First-principles data

[hybrid DFT (HSE06)] Ga₁₂Zn₅O₂N₁₄ (space group Pm, No. 6): theoretical band-gap energy = 1.9 eV
[hybrid DFT (HSE06)] Mg2SiO4 (space group Fd-3m): theoretical band-gap energy = 7.0 eV [lab value: Mg2SiO4 (forsterite, Pnma): band gap = 8.8 eV]
[hybrid DFT (HSE06)] In₈TeS₇ (space group R3m, No. 160): theoretical band-gap energy = 1.6 eV
[hybrid DFT (HSE06)] CeLi₂P₂ (space group P3̄m1, No. 164): theoretical band-gap energy = 1.5 eV
[DD-r²SCANH with spin-orbit coupling] FeSeS (space group Pmn2₁, No. 31): theoretical band-gap energy = 1.5 eV
[DD-r²SCANH with spin-orbit coupling] Pt₈Y₈O₂₇ (space group C2, No. 5): theoretical band-gap energy = 2.2 eV
[HSEsol] Sn₄Rb₂TeCl₈ (space group P1̄, No. 2): theoretical band-gap energy = 2.8 eV
[DD-r²SCANH with spin-orbit coupling] wurtzite-stannite CdCu₂GeS₄: theoretical band-gap energy = 1.7 eV [lab value: band gap = 2.05 eV (orthorhombic wurtzite-like, quoted from earlier experiment)]
[hybrid DFT (HSE06)] Ga₃In₃TeSe₅Cl₆ (space group P1, No. 1): theoretical band-gap energy = 3.3 eV
[HSE06+D3] XeF2 (space group I4/mmm), no spin: theoretical band-gap energy = 4.7 eV
[r²SCANh] La8(N3)N4F11 (space group C2/m): theoretical band-gap energy = 3.2 eV
[DD-r²SCANH with spin-orbit coupling] TiCuLiO₃ (space group R3c, No. 161): theoretical band-gap energy = 2.7 eV
[r²SCAN+rVV10] Be₂LiCsI₃BrCl₂ (space group P1, No. 1): theoretical band-gap energy = 4.9 eV
[hybrid DFT (HSE06)] Al₆ScN₇ (space group P6₃, No. 173): theoretical band-gap energy = 5.3 eV
[hybrid DFT (HSE06)] Ga₂Pd₃O₉ (space group C2/m, No. 12): theoretical band-gap energy = 3.1 eV
[hybrid DFT (HSE06)] NiCs₂Se₁₆ (space group P4₂/nbc, No. 133): theoretical band-gap energy = 1.5 eV
[DFT (r2SCAN)] Ga₂CaO₄ (space group Pna2₁, No. 33): theoretical band-gap energy = 3.7 eV
[r²SCAN+rVV10] Ga₂MgGeN₄ (space group Cmc2₁, No. 36): theoretical band-gap energy = 2.5 eV
[hybrid DFT (HSE06)] In2SnO5 (space group Cmcm): theoretical band-gap energy = 3.0 eV
[hybrid DFT (HSE06)] Lu₂O₂Se (space group P3̄m1, No. 164): theoretical band-gap energy = 3.1 eV
[DFT (r2SCAN)] Y2WO6 (space group P212121): theoretical band-gap energy = 3.9 eV
[hybrid DFT (HSE06)] PdO₂ (space group P3̄m1, No. 164): theoretical band-gap energy = 2.6 eV
[hybrid DFT (HSE06)] rhombohedral WS₂: theoretical band-gap energy = 1.6 eV [lab value: optical gap = 2.07 eV (3R)]
[HSE06+D3] SnSbSe₂F (space group P2₁/m, No. 11): theoretical band-gap energy = 1.4 eV